Simulation summary

When CrMoC [I-4m2] is calculated with DFT (PBEsol), the ρ is 8.101 g cm⁻³, the mean distance to the closest neighbouring atom is 1.968 Å, the a-axis lattice constant is 4.123 Å, the c is 7.717 Å and the average nearest-neighbor distance at the 3-coordinate Cr site is 2.018 Å. When RbMg4ScAs4 [P2/m] (+3% biaxial strain in the (001) plane) is calculated with r2SCAN+rVV10, the hole effective mass (harmonic mean over directions) is 0.288 m_0. When an isolated sheet of C (carbon) (+1% uniaxial strain in its plane, at right angles to a shortest lattice vector) is calculated with PET-OMAD-S (machine-learned potential), the frequency of the lowest Γ-point optical mode (negative values denote imaginary frequencies) is 876.5 cm^-1. When WHfS4 [I-4] is calculated with DFT (PBE), the ρ is 5.127 g cm⁻³, the mean distance to the closest neighbouring atom is 2.295 Å, the a-axis lattice constant is 5.537 Å, the c is 10.37 Å and the average nearest-neighbor distance at the 4-coordinate Hf site is 2.425 Å. When intermetallic Ru2IrAg [Pmm2] is calculated with DFT (PBEsol), the a-axis lattice constant is 2.713 Å, the cell parameter along the b axis is 17.71 Å, the c is 4.770 Å, the ρ is 14.56 g cm⁻³, the mean distance to the closest neighbouring atom is 2.634 Å and the shortest Ru nearest-neighbour distance is 2.581 Å. We ran PET-MAD-S 1.6 (machine-learned potential) on titanium platinum palladium silicide (Ti4PtPd3Si8) [Pm] and found that its polycrystalline shear modulus in the Voigt-Reuss-Hill approximation is 52.16 GPa and its Hill-averaged Young's modulus is 138.2 GPa. We ran PET-OMAD-S (machine-learned potential) on Ca5Cl2Br8 [P4/n] and found that its formation energy from the elements is -2.21 eV per atom. We ran rVV10 on an isolated sheet of TaSe2 (tantalum diselenide) and found that its density of states N(E) averaged over approximately E_F ± 0.2 eV is 0.619 states/eV per atom. We ran DFT (PBE) on SnSi3O8 [C2/m] (-1% biaxial strain in the (010) plane) and found that its cell volume per atom is 8.9 Å^3/atom. When cadmium rhodium germanide (CdRhGe3) [I4mm] is calculated with PET-OMat-S (machine-learned potential), the cell volume per atom is 19.2 Å^3/atom. We ran DFT (PBEsol) on gold lead oxide (AuPbO2) [P63/mmc] (-1.6% uniaxial strain along [0001]) and found that its theoretical band-gap energy is 0.00 eV. We ran DFT (PBEsol) on Cs2Pt3S2Se2 [Fmm2] (+1% biaxial strain in the (001) plane) and found that its a-axis lattice constant is 6.574 Å, its cell parameter along the b axis is 11.21 Å, its c is 13.55 Å, its ρ is 7.138 g cm⁻³, its mean distance to the closest neighbouring atom is 2.683 Å and its shortest Pt nearest-neighbour distance is 2.349 Å. We ran PET-MAD-S 1.6 (machine-learned potential) on Hg5STe4 [R3m] and found that its cell volume per atom is 33.6 Å^3/atom. When chromium zirconium titanium nitride (Cr2ZrTiN4) [Pmm2] (+1.5% uniaxial strain along [010], other dimensions held) is calculated with DFT (PBEsol), the mean distance to the closest neighbouring atom is 2.075 Å, the shortest N nearest-neighbour distance is 2.029 Å and the largest N–ligand distance in the first coordination shell is 2.206 Å. When Pb3ZrHfSnO9 [Pm] (+0.5% uniaxial strain along [100]) is calculated with DFT (PBEsol), the hole effective mass (harmonic mean over directions) is 0.761 m_0, the strain energy per atom is 0.118 meV/atom and the longitudinal stress in uniaxial tension (+) or compression (−) is 0.769 GPa. We ran MS2 on aluminum tantalum niobium oxide (Al2TaNbO8) [C2/m] and found that its hole effective mass (harmonic mean over directions) is 1.711 m_0. Experiment gives Al0.25Ga0.25In0.5P (alloy, F-43m) a band gap of 2.25 eV (disordered alloy, at direct-indirect crossover composition). When indium gallium aluminum phosphide (In2GaAlP4) [Pm] is calculated with PBE+D3(BJ), the theoretical band-gap energy is 1.04 eV. When scandium indium oxide (ScInO3) [R32] is calculated with DFT (PBE), the formation energy from the elements is -2.56 eV per atom. When indium gallium antimonide (InGaSb2) [P3m1] (+2% biaxial strain in the (0001) plane, other dimensions held) is calculated with CHGNet 0.3.0 (machine-learned potential), the frequency of the lowest Γ-point optical mode (negative values denote imaginary frequencies) is 25.70 cm^-1. We ran LAK on Mg4S2SeTe [Imma] (Imma order with 62% unlike pairs) and found that its theoretical band-gap energy is 1.38 eV. When magnesium zinc oxide (MgZnO2) [R-3m] (-2.25% uniaxial strain along [0001], other dimensions held) is calculated with PBE+U+D3(BJ)-ATM, the frequency of the lowest Γ-point optical mode (negative values denote imaginary frequencies) is 179.9 cm^-1 and the orientationally averaged electronic relative permittivity ε_r,∞ is 3.979. As measured, MgSiN2 (Pna21) has a = 5.282, b = 6.459, c = 4.986 Å (293 K, powder XRD, on the paper's own axes) and a density of 3.12 g/cm³ (X-ray density, X-ray powder diffraction). When β-NaFeO2-type magnesium silicon nitride is calculated with DFT (PBEsol), the a-axis lattice constant is 5.277 Å, the cell parameter along the b axis is 6.470 Å, the c is 4.994 Å, the ρ is 3.132 g cm⁻³, the mean distance to the closest neighbouring atom is 1.827 Å and the shortest Si nearest-neighbour distance is 1.738 Å. When Ni (Fm-3m) is measured, the ordered moment is 0.6 μB (for Ni, reduced to saturation at 0 K). When fcc nickel (spins alternating (001) planes) is calculated with DFT (PBE), the maximum site-projected spin moment is 0.143 Bohr magnetons and the total energy relative to the FM-initialised calculation is 57.99 meV per Ni atom. In experiments on NaCl (Fm-3m), the highest zone-centre phonon is 164 cm⁻¹ (film, far-infrared transmission). We ran DFT (PBEsol) on rock-salt sodium chloride [Fm-3m] (+3% uniaxial strain along [111], other dimensions held) (remark: without LO-TO splitting) and found that its maximum zone-center phonon frequency (no LO-TO splitting) is 161 cm^-1. When TaSTe [R3m] is calculated with LDA (VWN), the density of states N(E) averaged over approximately E_F ± 0.2 eV is 0.980 states/eV per atom and the mean magnitude of the group velocity on the Fermi surface is 2.188 10⁵ m/s. We ran DFT (PBE) on intermetallic RhPt2 [Immm] and found that its formation energy from the elements is -0.01 eV per atom. When MgGeN2 (magnesium germanium nitride) [P3m1] (+3% uniaxial strain along [0001]) is calculated with MACE-MPA-0 (machine-learned potential), the cell volume per atom is 12.7 Å^3/atom. We ran MACE-MPA-0 (machine-learned potential) on cobalt copper chromium oxide (CoCuCr4O8) [F-43m] (remark: not the ground state; without LO-TO splitting) and found that its maximum zone-center phonon frequency (no LO-TO splitting) is 582 cm^-1. When orthorhombic TiPd martensite (+1.5% uniaxial strain along [010]) is calculated with r2SCAN meta-GGA, the frequency of the lowest Γ-point optical mode (negative values denote imaginary frequencies) is 77.72 cm^-1. We ran WC on HfMo2N3 [P63/mmc] (remark: doubtful: it includes the strain energy of another functional's geometry) and found that its configurational energy (P-6m2 ordering taken as zero) is -20.02 meV/atom. Experimentally, SiO2 (C2/c) has a volume of 12.67 Å³/atom (298 K, diffraction). We ran BKS (force field) on moganite (silica) [C2/c] (remark: doubtful) and found that its cell volume per atom is 12.1 Å^3/atom. We ran DFT (PBE) on indium aluminum nitride (In5Al3N8) [P3m1] (+0.8% biaxial strain in the (0001) plane) and found that its cell volume per atom is 14.1 Å^3/atom.